Simulation summary

Q: What does vdW-DF3-opt1 give for WCu4 [C2/m]?
A: The N(E) within ~0.4 eV of E_F is 0.449 states/eV per atom.

Task: estimate the TASK result for In2Al4P5As [P3m1].
Answer: effective mass of electrons 0.36 m_e

Q: What does PBEsol give for In5AlAs3Sb3 [P3m1]?
A: The G_VRH is 23.49 GPa, the Young's modulus (Voigt–Reuss–Hill average) is 60.92 GPa, the C11 is 85.20 GPa, the C12 is 35.13 GPa, the C13 is 28.69 GPa and the C33 is 93.88 GPa.

Task: estimate the r2SCAN+D3(BJ) result for La5C [R-3m].
Answer: volume 31.9 Å^3/atom

Task: estimate the r2SCAN result for Ta2W3Mo [Amm2].
Answer: volumetric mass density 16.99 g cm⁻³, average distance from each atom to its closest neighbor 2.730 Å, lattice parameter along the a axis 4.531 Å, b-axis lattice constant 3.201 Å, lattice parameter c 13.61 Å and average distance from W to its 8 nearest neighbors 2.767 Å

Task: estimate the DSH result for Cd2STe [R3m].
Answer: calculated band gap E_g 1.19 eV

Q: What does PBEsol give for SrLu2S2H4 [I4/mmm] (-0.5% uniaxial strain along [100]) (remark: without LO-TO splitting)?
A: The highest-frequency Γ mode without LO–TO splitting is 1102 cm⁻¹.

Q: What does HSE06 give for Pb3O4 (red lead) [Pbam] ((100) plane strained biaxially by +0.75%)?
A: The calculated band gap E_g is 1.86 eV.
Experiment gives unstrained Pb3O4 (P42/mbc) a band gap of 2.1 eV (powder, optical).